Computed values

compound  space group  system  theory  remark  result  measured
B1 plutonium monoantimonide  -  -  PBEsol+SOC  -  D(E) averaged from about 0.2 eV below to about 0.2 eV above E$_{F}$ 3.463 states/eV per atom; largest single-site spin moment (m$_{max}$) 4.618 μB; largest orbital moment magnitude on any atom 2.995 μB  ordered moment 0.63 μB (for Pu)
tetragonal cesium uranate  I4/mmm, tetragonal  (001) in-plane biaxial strain of +2.25%  optB88-vdW  -  ΔE vs. the undeformed cell 9.018 meV per atom; average in-plane normal stress (+ tensile, − compressive) 3.121 GPa  -
bcc copper  -  -  optB88-vdW  -  mean atomic volume 12.3 Å³/atom  Cu (Fm-3m): volume 11.79 Å³/atom (293 K, diffraction)
tetragonal BaTa$_{4}$S$_{6}$  P4/mmm, tetragonal  -  HSE06  -  D(E) averaged from about 0.4 eV below to about 0.4 eV above E$_{F}$ 0.189 states/eV per atom  -
RbSc5Te8  C2/m  -  r2SCAN0  -  theoretical E$_{g}$^dir 2.179 eV  -
rhombohedral ordered In$_{0.4}$Ga$_{0.6}$As$_{0.4}$Sb$_{0.6}$  R3m, rhombohedral  -  PET-MAD-S 1.6 (machine-learned potential)  without LO-TO splitting  highest Γ-point phonon frequency 250 cm⁻¹  -
TiCo5  Cm  +1.5% biaxial strain in the (010) plane  PBEsol  -  mean atomic volume 11.1 Å³/atom  -
tetragonal ZrIrCuAl  P4/nmm, tetragonal  -  WC  doubtful: it includes the strain energy of another functional's geometry  E − E(F-43m ordering) 68.04 meV per atom  -
HfNiGeSi  P4/nmm  -  MACE-MPA-0 (machine-learned potential)  -  heat of formation -0.61 eV atom⁻¹  -
tetragonal Mg$_{8}$Ag$_{6}$AlSn  I4/mmm, tetragonal  -  HSE06  -  mean atomic volume 19.2 Å³/atom  -
trigonal Al$_{2}$TeO$_{6}$  P-31m, trigonal  -  HSE06  -  mean atomic volume 9.2 Å³/atom  -
U4ReOsAl6  P-3m1  -  PBEsol  -  D(E) averaged from about 0.4 eV below to about 0.4 eV above E$_{F}$ 1.622 states/eV per atom; electron spin polarization in an energy window around E$_{F}$ 40.97 %; largest single-site spin moment (m$_{max}$) 1.814 μB  -
tetragonal Cr$_{3}$NiN  P-4m2, tetragonal  at the lattice parameters of Cr$_{3}$PtN  PBEsol  -  magnetic moment per atom 0.00 μB/atom  -
trigonal FeSb$_{2}$O$_{6}$  P-31c, trigonal  -  MACE-MPA-0 (machine-learned potential)  -  K$_{0}$ 167 GPa  -
Cs2YbBrCl3  Cmcm  -  MACE-MPA-0 (machine-learned potential)  -  heat of formation -2.31 eV atom⁻¹  -
orthorhombic Ag$_{4}$IrPtNi$_{2}$Al$_{8}$  Fmm2, orthorhombic  -  r2SCAN  -  mean atomic volume 15.0 Å³/atom  -
orthorhombic Mn$_{3}$Cu  Pmmn, orthorhombic  -  PBEsol+DMFT  -  maximum long-time d-shell magnetic moment in the paramagnetic phase 1.059 μB; maximum short-time (τ = 0) d-shell moment 2.329 μB; effective mass enhancement 2.193  -
monoclinic Pt$_{2}$VTeSe$_{5}$  Cm, monoclinic  -  PBEsol  -  K$_{0}$ 48 GPa  -
monoclinic Sr$_{2}$Cd$_{2}$As$_{3}$  C2/m, monoclinic  -  r2SCAN  -  mean atomic volume 26.6 Å³/atom  -
monoclinic ordered MoPtSe$_{2.5}$Te$_{1.5}$  Pm, monoclinic  -  rev-vdW-DF2  -  average distance from the Mo site to its 8 nearest neighbors 2.729 angstrom  -
Co4Pt5Cd  P4/mmm  on the lattice of Co4Pt5Zn  HSE06  -  theoretical band gap 0.00 eV  -
triclinic C$_{10}$H$_{18}$Br$_{2}$N$_{4}$S$_{2}$Sn  P-1, triclinic  [010] axis strained uniaxially by +1.2%  HSE06+D3(BJ)  doubtful: the cells may differ in a second way, such as a distortion that only some of them made, so their differences needn't come from the stated change  theoretical E$_{g}$^dir 4.625 eV  -
rhombohedral tin carbide  R3m, rhombohedral  -  HSE06  -  density ρ 6.833 g/cm³; average nearest-neighbor distance ⟨d$_{NN}$⟩ 2.176 angstrom; a 3.554 angstrom; unit cell dimension c 243.9 angstrom; average distance from the Sn site to its 4 nearest neighbors 2.177 angstrom  -
powellite (calcium molybdate)  -  -  PET-OMat-S (machine-learned potential)  -  mean atomic volume 13.4 Å³/atom  volume 12.99 Å³/atom (298 K, diffraction)
orthorhombic Cu$_{2}$BiScSe$_{4}$  Amm2, orthorhombic  -  HSE06  -  theoretical E$_{g}$^dir 1.341 eV; 50th-percentile optical transition energy 3.835 eV  -
zincblende beryllium selenide  F-43m, cubic  (111) in-plane biaxial strain of -2%  DD-PBE0  -  theoretical E$_{g}$^dir 5.453 eV  unstrained BeSe (zincblende, F-43m): smallest direct gap 5.5 eV (direct gap at zone centre)
hexagonal ScPd$_{6}$Sn$_{2}$  P-62m, hexagonal  -  PBEsol  -  mean atomic volume 16.4 Å³/atom  -
MgPb3Se2Te2  Cmmm  -  optB88-vdW  doubtful: it includes the strain energy of another functional's geometry  heat of formation -0.65 eV atom⁻¹  -
trigonal AlPSnS  P3m1, trigonal  -  rSCAN  -  electron effective mass 0.54 m_e  -
Ce2AgAuSi2  P3m1  -4.5% uniaxial strain along [1-100]  PBEsol  -  a 4.183 angstrom; unit cell dimension c 8.105 angstrom; density ρ 8.459 g/cm³; average nearest-neighbor distance ⟨d$_{NN}$⟩ 2.640 angstrom; min. Au–1NN distance 2.429 angstrom; longest center-to-vertex distance in the Au coordination polyhedron 2.465 angstrom  -
orthorhombic HgBe$_{2}$Te$_{3}$  Imm2, orthorhombic  -  PBEsol  -  density ρ 6.514 g/cm³; average nearest-neighbor distance ⟨d$_{NN}$⟩ 2.488 angstrom; a 4.131 angstrom; b 12.45 angstrom; unit cell dimension c 5.965 angstrom; average distance from the Be site to its 4 nearest neighbors 2.447 angstrom  -
rhombohedral CaLaBiZrO$_{6}$  R3, rhombohedral  -  HSE06  -  mean atomic volume 15.1 Å³/atom  -